We ran r²SCAN on TiMo2C2 (space group R-3m) and found that its K$_{0}$ is 280 GPa.
We ran r²SCAN on the (210) surface of cubic ThB$_{12}$ (space group Fm$\bar{3}$m, #225) and found that its surface energy σ is 2.9 J/m^2.
We ran r²SCAN on monoclinic Hf$_{2}$IrAl$_{3}$ (space group P2$_{1}$/m, #11) and found that its ΔE$_{f}$ is -0.7 eV atom⁻¹.
When triclinic W$_{2}$Si$_{3}$O$_{12}$ (space group P1, #1) is calculated with r²SCAN, the shear modulus is 41 GPa and the Young's modulus is 84 GPa.
When monoclinic ZrTiTe$_{6}$ (space group Pm, #6) is calculated with r2SCAN+rVV10, the calculated band gap E$_{g}$ is 0.0 eV.
When orthorhombic PtGeS (space group Pca2$_{1}$, #29) is calculated with r2SCAN+D4, the shear modulus is 88 GPa and the Young's modulus is 222 GPa.
When the (001) surface of orthorhombic MgNiTiO(PO$_{4}$)$_{2}$ (space group Pnma, #62) is calculated with r2SCAN+U, the ionisation energy is 7.2 eV.
When hexagonal Zr$_{3}$B$_{2}$N$_{2}$ (space group P$\bar{6}$m2, #187) is calculated with r²SCAN, the calculated band gap E$_{g}$ is 0.0 eV.
When trigonal InGaTeO$_{6}$ (space group P321, #150) is calculated with HSE, the V/N is 11 Å³ per atom.
When hexagonal Sr$_{3}$AuSi$_{5}$ (space group P$\bar{6}$2m, #189) is calculated with Meep, on r2SCAN, the polarization contrast ratio of the wire grid at a wavelength of 365 nm is 27.6 dB and the wire-grid pass-axis transmission (365 nm) is 66 %.
We ran r2SCAN+U on NaCuO2 (space group Pnma) and found that its ΔE$_{f}$ is -1.1 eV atom⁻¹.
We ran r2SCAN+rVV10 on orthorhombic Li$_{3}$W$_{2}$O$_{7}$ (space group Cmc2$_{1}$, #36) and found that its V/N is 10 Å³ per atom.
We ran GGA-PBEsol on rhombohedral ZrTiN$_{2}$ (space group R$\bar{3}$m, #166) and found that its V/N is 11 Å³ per atom.
When rhombohedral Ni$_{4}$MnO$_{5}$ (space group R$\bar{3}$m, #166) (temperature: 300, grain: 20) is calculated with HSE, the four-phonon scattering fraction for heat-carrying phonons at 300 K (BTE, HSE06) is 8.1 % and the Λ$_{50}$ at 300 K (phonon BTE, HSE06) is 66.8 nm.
We ran r2SCAN+rVV10 on cubic In$_{7}$AlAs$_{8}$ (space group F$\bar{4}$3m, #216) and found that its shear modulus is 30 GPa and its Young's modulus is 78 GPa.
When monoclinic Li$_{2}$CrO$_{3}$ (space group C2/m, #12) is calculated with r2SCAN+U, the K$_{0}$ is 131 GPa.
When tetragonal ReAl$_{2}$Si (space group P4$_{2}$/mnm, #136) is calculated with r²SCAN, the crystal density is 6.30 g/cm³, the energy relative to the most stable decomposition products is 168 meV/atom and the cohesion energy is 5.08 eV atom⁻¹.
We ran r2SCAN+rVV10 on the (10$\bar{1}$0) surface of wurtzite MgTe (space group P6$_{3}$mc, #186) and found that its ionisation energy is 6.1 eV.
We ran r²SCAN on Ti2NiSi2 (space group C2/m) and found that its minimum over directions of the phonon-limited resistivity ρ at 300 K (r2SCAN, with SOC correction if any) is 70.43 uOhm cm.
We ran phonons at Γ and the response to a field (r2SCAN+U+rVV10) on monoclinic Cd$_{2}$Ni$_{3}$O$_{8}$ (space group C2/m, #12) (temperature: 600, bands: hse06, carriers: holes, doping: 19) and found that its static dielectric constant used in AMSET is 12.5 and its effective polar-optical-phonon (POP) energy is 46 meV.
When cubic MnFe (space group Pm$\bar{3}$m, #221) is calculated with r²SCAN, the maximum atomic magnetic moment μ$_{max}$ is 3.26 Bohr magnetons, the saturation magnetization is 0.00 T, the magnitude of the spin polarisation P at the Fermi energy is 0.00 % and the energetic preference for ferromagnetism over the lowest-lying alternative ordering is -123 meV per magnetic atom.
When AgGaSi2P4 (space group I-42m) is calculated with HSE06+D3, the calculated smallest direct gap is 1.38 eV and the crystal density is 3.94 g/cm³.
When orthorhombic Al$_{2}$Te$_{3}$ (space group Cmc2$_{1}$, #36) is calculated with r²SCAN, the shear modulus is 18 GPa and the Young's modulus is 44 GPa.
When monoclinic Cs$_{3}$Cu$_{5}$O$_{4}$ (space group P2$_{1}$, #4) is calculated with r2SCAN+U, the V/N is 23 Å³ per atom. In experiments on Cs3Cu5O4 (P21/c), the volume is 23.04 Å³/atom (diffraction).